Simulation summary

ordered AlP0.125As0.875 (R3), neutral P interstitial, 64-atom supercell by DFT (PBEsol) => net spin moment of the cell 0.957 μB, largest spin moment on one atom 0.127 μB
NbSi (P2_13) by DFT (PBEsol) => volume 15.7 Å³ per atom
Sr3Pd4Sb4 (Immm), neutral vacant Sb site (5-fold site), supercell size: 33 atoms, reference: pure elements by PET-MAD-S 1.6 (machine-learned potential) => defect formation energy 2.81 eV
Lu2Ge2O7 (C2/m), neutral vacant Ge site, supercell size: 33 atoms, reference: pure elements by r²SCAN+rVV10 => defect formation energy 12.22 eV
Pb3Sn2SeTe4(100) surface (Imm2), d_slab = 8.9 Å by DFT-LDA (remark: doubtful: it includes the strain energy of another functional's geometry) => surface energy 0.39 J/m²
RaGaAs(11-20) surface (P3m1), d_slab = 13.1 Å by r2SCAN meta-GGA => electron affinity 2.78 eV
LaMoN2 (P4/mmm) by DFT (PBEsol) (remark: doubtful: it relaxed to a cell whose proportions differ from the given one's by over 8%) => volume 14.0 Å³ per atom
Sr3In4Ga2 (C2/m) by DFT (PBEsol) => elastic Debye temperature 229.7 K
ordered SnPtS3.5Te0.5 (Cm), neutral vacant S site (site 3 of 5), supercell size: 24 atoms, reference: pure elements by mBEEF (remark: doubtful: it includes the strain energy of another functional's geometry) => defect formation energy 1.66 eV
CrRh2 (P63/mmc), (10-10) surface, 9.2 Å film by GAM (remark: doubtful) => net moment 0.09 μB per atom
HfH2S2 (C2/m) by rVV10 => volume 18.9 Å³ per atom
ScCu3Ag2 (R3m) by r2SCAN meta-GGA => density 8.284 g/cm³, mean distance to the nearest neighbour 2.632 Å, lattice constant a 4.959 Å, lattice constant c 12.74 Å, mean distance from Cu to its 6 nearest neighbours 2.507 Å, mean distance from Ag to its 6 nearest neighbours 2.732 Å
HgGaTeI, neutral Hg-on-I antisite in a sheet, 36-atom cell by HLE16 (remark: doubtful) => work function 4.93 eV
HfZrSeTe3 (Cm) by r²SCAN+D3(BJ) => energy of formation -1.15 eV per atom
HfGeO4 (C2/c), Na on the Hf site, 1/4 substitution by DFT-LDA (remark: doubtful: it includes the strain energy of another functional's geometry) => substitution energy 12.65 eV
In5AlN6 (P3m1), neutral antisite Al on the In sublattice (site 4 of 5), supercell size: 36 atoms, reference: pure elements by WC (remark: doubtful: it includes the strain energy of another functional's geometry) => defect formation energy -2.65 eV
C14 Laves phase GdOs2 by MACE-MPA-0 (machine-learned potential) => volume 18.3 Å³ per atom [measured: volume 18.05 Å³/atom (diffraction)]
AgBiW2O8 (C2/m), neutral vacant W site (4-fold site), supercell size: 24 atoms, reference: pure elements by mBEEF (remark: doubtful: it includes the strain energy of another functional's geometry) => defect formation energy 14.04 eV
MgBiO3 (R-3), neutral interstitial H, supercell size: 70 atoms, reference: pure elements by r²SCAN+D3(BJ)-ATM => defect formation energy -0.76 eV
NbW2MoS8 (Imm2), Sb on the W site, 1/4 substitution by r²SCAN+D3(BJ) => density of states within about 0.4 eV of the Fermi level 0.354 states/eV per atom
Ir12Te31Se (R3) by rMS-RPBEl => density of states within about 0.4 eV of the Fermi level 0.322 states/eV per atom
CsBrF6 (R-3m), (11-20) surface, 14.4 Å film by r2SCAN meta-GGA => surface energy 0.12 J/m²
La8Bi2As3PTe2 (C2/m) by DFT (PBEsol) => density of states within about 0.4 eV of the Fermi level 0.344 states/eV per atom, shear modulus (Hill average) 35.83 GPa, Young's modulus (Hill average) 90.85 GPa, highest zone-centre vibration of the computed cell 222.4 cm⁻¹, energy of mixing from La4BiAs2Te and La4BiP2Te in the P2/m structure 0.914 meV/atom, Poisson's ratio (Hill average) 0.268
Ca2BN2F (Pnma) by PET-MAD-S 1.6 (machine-learned potential) => energy of formation -2.13 eV per atom